According to r²SCAN, the (100) surface of LaIr2GeSi (I4mm) (12.4 Å film) has a theoretical electronic band gap of 0.00 eV. At the HSE level, the (101) surface of HfZr2Zn3 (P4/mmm) (12.4 Å film) shows a theoretical electronic band gap of 0.00 eV. At the HSE level, the (010) surface of PbCd3S4 (Cm) (8.4 Å film) shows a theoretical lowest direct bandgap of 2.359 eV. According to r²SCAN, Cr8C7P (C2) has an average volume per atom of 8.5 A^3/atom. According to MACE-MPA-0+D3(BJ) (machine-learned potential), a sulfur-for-nitrogen substitution (SN) (site 2 of 2) in Ga7N2P2As3 (P1) (1 in 4) has a substitution energy E_sub of -1.35 eV. At the r²SCAN level, titanium monosilicide (Cmcm) shows an average volume per atom of 14.8 A^3/atom. At the r²SCAN level, an antimony-for-silicon substitution (SbSi) in zinc metasilicate (Ibam) (1 in 8) shows a substitution energy E_sub of 6.16 eV. At the HSE level, a neutral carbon-on-nitrogen antisite (CN) (site 1 of 3) in Ta4WC2N3 (Cm) (30-atom cell, from the pure elements) (remark: doubtful: it includes the strain energy of another functional's geometry) shows a ΔEf of 2.13 eV. Measurements on AgGaSe2 (Pna21) find a band gap of 1.83 eV (nanostructure, UV-vis absorption edge extrapolation). According to HSE, silver selenogallate (Pna21) has a theoretical electronic band gap of 1.51 eV. According to DD-PBE0, In2B25P27 (I-4m2) (middle pair) has a theoretical largest Eg near the Fermi energy of 1.489 eV and a theoretical HOMO-LUMO gap of 1.489 eV. According to DFT-LDA, a neutral vacancy on the carbon sublattice (VC) (next to 3 Si) in Sn2Si4C3Ge3 (P1) (24-atom cell) has a mean density of states in a window of roughly ±0.4 eV centred on EF of 0.199 states/eV per atom. According to GGA-PBEsol, an oxygen-for-chlorine substitution (OCl) (5-fold site) in FrCuCl3 (C2/c) (1 in 18) has a theoretical largest Eg near the Fermi energy of 2.928 eV and a theoretical HOMO-LUMO gap of 0.074 eV. According to GGA-PBEsol, the (100) surface of WVO4 (Pmn21) (5.6 Å film) has a surface energy of 1.46 J m-2. According to r2SCAN+rVV10, a neutral sulfur-on-selenium antisite (SSe) (site 2 of 3) in WMoSSe3 (Pmm2) (48-atom cell) has an average outward displacement of the defect's nearest neighbors of -0.020 angstrom and a maximum displacement of a host atom from its unrelaxed position of 0.031 angstrom. According to WC, NbAl2W12 (I4/m) has a mean density of states in a window of roughly ±0.4 eV centred on EF of 0.544 states/eV per atom. According to PET-MAD-S 1.6 (machine-learned potential), In substituting for Cd in CdZn3Se3Te (R3m) (1 in 4) has a substitution energy E_sub of 0.46 eV. At the GGA-PBEsol level, the (100) surface of Cs2GeF2Cl4 (I4/mmm) (3.5 Å film) shows an electron affinity χ of 3.03 eV. At the HSE level, the (001) surface of ScZrZn3 (Cmcm) (8.5 Å film) shows a mean density of states in a window of roughly ±0.2 eV centred on EF of 1.010 states/eV per atom. According to r²SCAN, the (311) surface of L12 trinickel aluminide (5.3 Å film) (remark: doubtful: it includes the strain energy of another functional's geometry) has a surface energy of 2.56 J m-2. At the r²SCAN level, a bismuth-for-palladium substitution (BiPd) (site 2 of 2) in TiAl3-type Pd3In (1 in 24) (remark: doubtful) shows a substitution energy E_sub of 1.27 eV. According to GGA-PBEsol, La6Al7 (R-3m) has a K0 of 59 GPa. Measurements on undoped ZnSe (F-43m) find a band gap of 2.82 eV. According to HSE, Pb substituting for Zn in zinc-blende ZnSe (F-43m) (12.5% Pb) has a theoretical largest Eg near the Fermi energy of 0.392 eV and a theoretical HOMO-LUMO gap of 0.392 eV. At the r²SCAN level, a neutral copper-on-magnesium antisite (CuMg) in SrMgCu2 (P63/mmc) (32-atom cell) shows an average outward displacement of the defect's nearest neighbors of -0.115 angstrom and a maximum displacement of a host atom from its unrelaxed position of 0.115 angstrom. According to HSE, a germanium-for-bismuth substitution (GeBi) in Ba2SrNBi (P2/m) (1 in 6) has a theoretical HOMO-LUMO gap of 0.000 eV. According to r2SCAN+D3(BJ), a neutral Sb vacancy (4-fold site) in K2NaInSb2 (Cmce) (24-atom cell, from the pure elements) (remark: doubtful: it includes the strain energy of another functional's geometry) has a ΔEf of 2.33 eV. At the HSE level, the (10-10) surface of Ti2NiAl3 (P63/mmc) (4.4 Å film) (remark: doubtful: it includes the strain energy of another functional's geometry) shows a surface energy of 1.84 J m-2. At the HSE level, Ti6CSb2 (P-62m) shows a mean density of states in a window of roughly ±0.4 eV centred on EF of 0.565 states/eV per atom. At the SevenNet-0 (machine-learned potential) level, a neutral vacancy on the tantalum sublattice (VTa) in TaFe4Zn (F-43m) (24-atom cell, from the pure elements) shows a ΔEf of 2.51 eV. At the r²SCAN level, the (001) surface of Mn2Ge (I4/mmm) (18.4 Å film) shows a theoretical electronic band gap of 0.00 eV. According to GGA-PBEsol, a neutral vacancy on the titanium sublattice (VTi) (site 2 of 3) in Ti5Ru4Pd (P4/mmm) (40-atom cell) has a mean density of states in a window of roughly ±0.4 eV centred on EF of 0.622 states/eV per atom. At the r²SCAN level, a (11-20)-oriented slab of KScSe2 (about 14 Å thick (on the ordered crystal's own axes), with Cs for the outermost K) shows an E_vac − E_VBM of 3.77 eV. At the r2SCAN+SOC level, Si substituting for Ga in Hf3GaN2 (P63/mmc) (12.5% Si) shows a mean density of states in a window of roughly ±0.4 eV centred on EF of 0.311 states/eV per atom.